Calculations on skutterudite iridium triantimonide with BEEF-vdW yield a ΔEf of -0.28 eV/atom. In the lab, it shows a formation enthalpy of -182 kJ/mol (powder, high-temperature direct synthesis calorimetry). Calculations on cubic cobalt monoxide (space group Fm-3m, cubic) with RPBE (remark: in its own antiferromagnetic order) yield a magnetic moment per atom of 0.00 μB per atom. Calculations on cubic cerium hexaboride (CeB6) (space group Pm-3m, cubic) with PBE+D3 yield a cell volume per atom of 9.7 Å³/atom. Experimentally, CeB6 (Pm-3m) has a volume of 10.14 Å³/atom (298 K, diffraction). With r2SCAN meta-GGA, we obtain for monoclinic potassium lead chloride (KPb2Cl5) (space group P21/c, monoclinic) (remark: it relaxed far from the starting structure) a cell volume per atom of 27.9 Å³/atom. When KPb2Cl5 (P21/c) is measured, the volume is 27.44 Å³/atom (diffraction). Calculations on wurtzite cadmium selenide with vdW-DF-cx yield a calculated energy gap of 0.52 eV. In experiments on it, the band gap is 1.74 eV (α, 298 K). With HSE06 hybrid DFT, we obtain for orthorhombic FeBaF4 (space group Cmc21, orthorhombic) an a of 4.269 Å, a b-axis length of 15.071 Å and a lattice parameter c of 5.802 Å. When it is measured, a = 4.24, b = 14.873, c = 5.834 Å (diffraction, on the paper's own axes). Calculations on cubic Al20V2La (space group Fd-3m, cubic) with r2SCAN meta-GGA yield a ΔEf of -0.22 eV/atom. With optB88-vdW, we obtain for tetragonal PbTl4Te3 (space group I4/mcm, tetragonal) a ΔEf of -0.34 eV/atom. Calculations on monoclinic hexaindium heptasulfide (In6S7) (space group P21/m, monoclinic) with HSE06 hybrid DFT yield a cell volume per atom of 23.5 Å³/atom. In experiments on it, the volume is 22.86 Å³/atom (diffraction). With PBE0, we obtain for hexagonal Rh3Th7 (space group P63mc, hexagonal) an a of 9.979 Å and a lattice parameter c of 6.317 Å. Experimentally, Rh3Th7 (P63mc) has a = 10.031, c = 6.287 Å (D102). Calculations on rock-salt calcium sulphide with DFT (PBEsol) yield an a of 5.633 Å. Measurements on it find a = 5.697 Å. Calculations on hexagonal holmium manganite (HoMnO3) (space group P63cm, hexagonal) with SCAN yield a polycrystalline shear modulus G of 80.2 GPa, a polycrystalline Young's modulus E of 209 GPa, a Poisson's ratio of a randomly oriented polycrystal of 0.302, an elastic constant C11 of 241 GPa, an elastic constant C12 of 121 GPa and an elastic constant C13 of 135 GPa. Calculations on orthorhombic HgBaSe2 (space group Pmc21, orthorhombic) (r2SCAN+rVV10 optimized structure) with CAM-B3LYP yield a calculated energy gap of 3.93 eV. In experiments on it, the band gap is 1.56 eV (optical diffuse reflectance spectroscopy). With DFT-LDA, we obtain for hexagonal CuDyGe (space group P63mc, hexagonal) a longitudinal acoustic velocity (vL) of 4.63 km s⁻¹, a transverse sound velocity of 2.70 km s⁻¹ and a Debye temperature (ΘD) of 340 K. Calculations on spinel cadmium chromium selenide (space group Fd-3m, cubic) with r²SCAN+D3 (remark: D3 may have made this false) yield an a of 10.743 Å. In the lab, it shows a = 10.745 Å (spinel). Calculations on K2Ce(PO4)2 (space group I41/amd) with r²SCANh yield a ΔEf of -2.81 eV/atom. Calculations on orthorhombic SmCsGeSe4 (space group P212121, orthorhombic) (r2SCAN+rVV10 optimized structure) with G0W0 and the Bethe-Salpeter equation, for the lowest exciton, which may be dark or indirect (remark: estimated for the indirect exciton, with the direct one at 2.91 eV; 4f levels left out) yield a calculated optical gap of 2.84 eV. As measured, it has a band gap of 2.2 eV (orthorhombic). With rVV10, we obtain for triclinic tungsten oxide tetrafluoride (WOF4) (space group P-1, triclinic) a ΔEf of -2.70 eV/atom. When WOF4 (C2/m) is measured, the formation enthalpy is -1394.4 kJ/mol (298.15 K). With MS2, we obtain for spinel zinc gallate a bulk modulus of 189 GPa. Experiment gives it a bulk modulus of 233 GPa (spinel). With G0W0 and the Wannier-Mott model, for the lowest exciton, which may be dark or indirect, we obtain for monoclinic thallium gallium diselenide (space group C2/c, monoclinic) (r2SCAN+rVV10 optimized structure) (remark: estimated for the indirect exciton, with the direct one at 2.35 eV, and with the binding by the Wannier–Mott model) a calculated optical gap of 2.24 eV. In experiments on it, the band gap is 1.93 eV (indirect). Calculations on rutile nickel(II) fluoride (space group P42/mnm, tetragonal) with optB88-vdW yield a calculated energy gap of 1.39 eV. In the lab, it shows a band gap of 9.0 eV. Calculations on monoclinic lithium trihydrogen selenite (Li(H2SeO3)(HSeO3)) (space group Pc, monoclinic) with B3LYP (remark: it relaxed far from the starting structure) yield a calculated energy gap of 6.27 eV. Measurements on Li(H2SeO3)(HSeO3) (Pc) find an optical gap of 4.9 eV (single crystal, 298 K, approximate value, optical absorption edge). With DFT (PBE), we obtain for Th3N4 (space group R-3m) a ΔEf of -1.58 eV/atom. As measured, Th3N4 (R-3m) has a formation enthalpy of -1298 kJ/mol (298 K). Calculations on tetragonal BTO (space group P4mm, tetragonal) with HSEsol yield a calculated energy gap of 3.34 eV. As measured, it has a band gap of 3.3 eV (perovskite, approximate).